DFT results

TlCuCd₂S₄ in #31 was studied in r²SCAN+rVV10, where its calculated VBM–CBM gap equals 0.12 eV. Experimentally, ZrNiSn (F-43m) has a band gap of 0.45 eV (half-Heusler, single crystal, optical reflectivity with Kramers-Kronig analysis). half-Heusler ZrNiSn in F-43m was studied in HSE, where its calculated VBM–CBM gap equals 0.59 eV. Tb2S3 in Pnma was studied in HSE (remark: 4f levels left out), where its calculated VBM–CBM gap equals 1.48 eV. In experiments on CaTe (Fm-3m), the optical gap is 4.1 eV. CaTe in #194 was studied in HSE, where its calculated VBM–CBM gap equals 2.43 eV. Within r²SCAN, Ti₅SiSb₃ in #193 is found to have a calculated VBM–CBM gap of 0.00 eV. Within r²SCAN, LiWN₂ in #194 is found to have a calculated VBM–CBM gap of 0.00 eV. Nd3As4Se3 in Pm was studied in r²SCAN+rVV10 (remark: 4f levels left out), where its calculated VBM–CBM gap equals 0.00 eV. AgCdZnAlS4 in I-4 was studied in HSE, where its calculated VBM–CBM gap equals 2.82 eV. Within HSE, ScAlF6 in Fm-3m is found to have a calculated VBM–CBM gap of 9.22 eV. ZnAl₂SnAs₄ in #82 was studied in HSE, where its calculated VBM–CBM gap equals 1.50 eV. HfZrWC₃ in #186 was studied in r²SCAN, where its calculated VBM–CBM gap equals 0.00 eV. Within HSE, Sr9Ta5TeO24 in P1 is found to have a calculated VBM–CBM gap of 3.94 eV. Ba2CaTi3O9 in P3m1 was studied in HSE, where its calculated VBM–CBM gap equals 3.94 eV. RbCu2TaSe4 in Ama2 was studied in HSE, where its calculated VBM–CBM gap equals 2.60 eV. Experiment gives SiO2 (P3221) an optical gap of 9.65 eV (low-loss EELS onset). Within an optimally tuned hybrid, coesite (SiO₂) is found to have a calculated VBM–CBM gap of 10.01 eV. In experiments on AgInTe2 (I-42d), the band gap is 0.96 eV (chalcopyrite). Within evGW0, AgInTe2 in I-42d is found to have a calculated VBM–CBM gap of 1.05 eV.